[PBE] VFeNiSi [I-4m2], at 4 GPa: lattice parameter a = 4.059 Å, c lattice constant = 5.479 Å, volumetric mass density = 7.121 g/cm3, average nearest-neighbor distance = 2.449 Å, minimum distance from V to its nearest neighbors = 2.449 Å, d_max from V to its first coordination shell = 2.870 Å
[PBEsol] Ta2O5 [Pmmn], +2.25% uniaxial strain along [010]: lattice parameter a = 3.797 Å, b-axis length = 13.31 Å, c lattice constant = 3.865 Å, volumetric mass density = 7.514 g/cm3, average nearest-neighbor distance = 1.941 Å, minimum distance from Ta to its nearest neighbors = 1.920 Å [experiment: unstrained Ta2O5 (phase not stated): density 8.2 g/cm³ (printed as specific gravity)]
[PBEsol] GeBiSbTe₄, nanosheet: lattice parameter a = 4.222 Å, average nearest-neighbor distance = 2.966 Å, geometric thickness (center to center of the outermost atoms) = 11.01 Å
[r2SCAN] rhombohedral ordered Sn₀.₃Si₀.₇ [R3m]: lattice parameter a = 4.088 Å, c lattice constant = 50.30 Å, volumetric mass density = 3.782 g/cm3, average nearest-neighbor distance = 2.449 Å
[PBEsol] tetragonal NaLiLu₂O₄ [I-4m2]: lattice parameter a = 4.399 Å, c lattice constant = 9.878 Å, volumetric mass density = 7.710 g/cm3, average nearest-neighbor distance = 2.208 Å
[PBE+D3(BJ)] monoclinic ZrTi₂SnS₈ [C2/m], -1.5% uniaxial strain parallel to [100]: lattice parameter a = 22.96 Å, b-axis length = 3.525 Å, c lattice constant = 6.109 Å, volumetric mass density = 3.889 g/cm3, average nearest-neighbor distance = 2.488 Å, minimum distance from Zr to its nearest neighbors = 2.529 Å
[PBEsol] tetragonal HfZr₂TiO₈ [P-42m], +0.75% uniaxial strain parallel to [001]: lattice parameter a = 5.036 Å, c lattice constant = 5.072 Å, volumetric mass density = 6.930 g/cm3, average nearest-neighbor distance = 1.995 Å, minimum distance from Zr to its nearest neighbors = 2.093 Å, d_max from Zr to its first coordination shell = 2.325 Å
[PBE] hexagonal SmCrSn₃ [P6₃/mmc]: lattice parameter a = 6.791 Å, c lattice constant = 6.020 Å
[LDA] orthorhombic ReBiO₄ [Cmcm] (remark: doubtful): lattice parameter a = 3.831 Å, b-axis length = 14.96 Å, average nearest-neighbor distance = 1.987 Å [experiment: a = 3.839, b = 14.914, c = 5.534 Å (diffraction, on the paper's own axes)]
[PBE+D3(BJ)] ZrI4 [P2/c], +1.2% uniaxial strain along [100]: lattice parameter a = 7.248 Å, b-axis length = 8.315 Å, c lattice constant = 7.019 Å, volumetric mass density = 4.976 g/cm3, average nearest-neighbor distance = 2.780 Å, minimum distance from Zr to its nearest neighbors = 2.714 Å [experiment: unstrained ZrI4 (monoclinic, P2/c): density 4.793 g/cm³]
[PBE+D3(BJ)] monoclinic Sb₂SeTe₂ [C2/m]: lattice parameter a = 15.01 Å, b-axis length = 4.141 Å, c lattice constant = 9.355 Å, volumetric mass density = 6.616 g/cm3, average nearest-neighbor distance = 2.811 Å, interaxial angle β in the conventional cell = 93.94 deg
[r2SCAN] monoclinic TaW₃Ag [Cm], +2% uniaxial strain parallel to [001]: lattice parameter a = 13.28 Å, b-axis length = 4.565 Å, c lattice constant = 2.771 Å, volumetric mass density = 16.76 g/cm3, average nearest-neighbor distance = 2.731 Å, minimum distance from Ag to its nearest neighbors = 2.771 Å
[PBEsol] orthorhombic In₂TaVO₈ [Amm2], -2.4% uniaxial strain parallel to [010]: lattice parameter a = 6.718 Å, b-axis length = 5.760 Å, c lattice constant = 8.783 Å, volumetric mass density = 5.761 g/cm3, average nearest-neighbor distance = 1.830 Å, minimum distance from Ta to its nearest neighbors = 1.811 Å
[PBE+D3(BJ)] rhombohedral Bi₂Te₃ [R-3m], pressurized to 4.5 GPa: lattice parameter a = 4.262 Å, c lattice constant = 29.37 Å, volumetric mass density = 8.633 g/cm3, average nearest-neighbor distance = 3.048 Å, average of the 6 shortest interatomic distances from the Bi site = 3.092 Å [experiment: Bi2Te3 (hexagonal, R-3m) at ambient pressure: density 7.74 g/cm³ (298 K); Bi2Te3 (rhombohedral tetradymite, R-3m) at ambient pressure: a = 4.384, c = 30.487 Å]
[r2SCAN] orthorhombic Zr₃GeO₈ [Pmmm], +3% uniaxial strain parallel to [010]: lattice parameter a = 3.139 Å, b-axis length = 6.916 Å, c lattice constant = 6.823 Å, volumetric mass density = 5.318 g/cm3, average nearest-neighbor distance = 2.040 Å, minimum distance from Zr to its nearest neighbors = 2.063 Å
[PBE] orthorhombic ordered Si₀.₁₂₅Ge₀.₈₇₅ [Amm2]: lattice parameter a = 4.056 Å, b-axis length = 8.106 Å, c lattice constant = 11.43 Å, volumetric mass density = 4.740 g/cm3, average nearest-neighbor distance = 2.465 Å, minimum distance from Ge to its nearest neighbors = 2.446 Å